{"compound": "NiNa2F4", "space_group": "P21/c", "method": "r²SCAN+U", "ρ_calc [g/cm3]": 3.44}
{"compound": "Mn2SrSi2", "space_group": "I4/mmm", "system": "transition: Néel", "method": "DFT (PBE)", "energy of the spin-disordered state relative to the magnetically ordered state [meV per spin]": 143, "ratio of spin-disordered to spin-ordered local moment magnitude [%]": 97, "pressure of the spin-disordered paramagnetic state relative to the magnetically ordered state [GPa]": -0.2}
{"compound": "GdBeSi", "space_group": "I41md", "method": "r2SCAN meta-GGA", "V/N [Å³ per atom]": 17.9}
{"compound": "Au2Gd", "space_group": "Fddd", "method": "r2SCAN meta-GGA", "magnetization M [μB per atom]": 0.00}
{"compound": "PdNiK2F6", "space_group": "Fm-3m", "method": "r²SCAN+U", "ρ_calc [g/cm3]": 4.19, "formation energy with respect to competing phases [meV atom⁻¹]": 7}
{"compound": "Eu2TeCl2", "space_group": "P-3m1", "method": "r²SCAN+rVV10", "calculated direct gap Eg^dir [eV]": 0.77}
{"compound": "CrYOSe2", "space_group": "C2/m", "method": "r2SCAN meta-GGA", "ΔHf [eV per atom]": -2.09}
{"compound": "BeCu2S2", "space_group": "I-42d", "method": "HSE06 hybrid DFT", "magnetization M [μB per atom]": 0.00}
{"compound": "Al3Pt2RuTh3", "space_group": "P-62c", "method": "r2SCAN meta-GGA", "ΔHf [eV per atom]": -1.00}
{"compound": "AlCuS2", "space_group": "Pmc21", "method": "r2SCAN meta-GGA", "ρ_calc [g/cm3]": 3.50, "formation energy with respect to competing phases [meV atom⁻¹]": 13, "cohesive energy [eV per atom]": 4.31, "experiment": "AlCuS2 (chalcopyrite, I-42d): density = 3.47 g/cm³"}
{"compound": "Ni3Li4O6", "space_group": "C2/m", "method": "r2SCAN meta-GGA", "ΔHf [eV per atom]": -1.52}
{"compound": "Ru4YB4", "space_group": "P42/n", "method": "DFT (PBE)", "V/N [Å³ per atom]": 12.4, "experiment": "Ru4YB4 (I41/acd): volume = 11.56 Å³/atom (diffraction)"}